Cd3F2Br4 (space group I4/mmm) | GLLB-SC (remark: doubtful) | hole effective mass mh* harmonically averaged over directions 1.700 mₑ
La2ZnTiO6 (lanthanum zinc titanate) (space group R-3), Ba_La defect, 1 in 6 | DFT-PBEsol | unit-cell edge length a 5.612 Å | cell parameter along the c axis 13.42 Å | doped-site bond distance d_avg, averaged over the 3 nearest neighbours 2.645 Å | ΔV/V (per-atom volumes) 0.815 %
tetragonal calcium acetylide | DFT-PBEsol | volume 15.4 Å³/atom; vs observed: CaC2 (P-1): volume = 16.32 Å³/atom (diffraction)
CoCuAl (space group I4mm), (110)-oriented surface, 8.0 Å film | DFT-PBEsol | average DOS within approximately ±0.2 eV of the Fermi level 0.800 states/eV per atom
HfPt2S6 (space group C2/m), freestanding sheet, 2 layers | PBE+D3(BJ) | nearest-neighbor distance averaged over all atoms 2.413 Å | thickness d from the bottommost to the topmost atom 8.654 Å | average layer spacing d_avg 5.412 Å
Li2TaNbO6 (space group R3) | LAK | calculated width of the largest electronic gap close to EF 4.119 eV | calculated gap between the highest occupied and lowest unoccupied levels 4.119 eV
h-MgO (space group P63/mmc), (10-10) surface, 18.1 Å film | DFT (LDA) | EA 2.47 eV; vs observed: MgO (Fm-3m): electron affinity = 1.2 eV
Mo2S3Se, freestanding sheet | GLLB-SC | calculated band gap 2.38 eV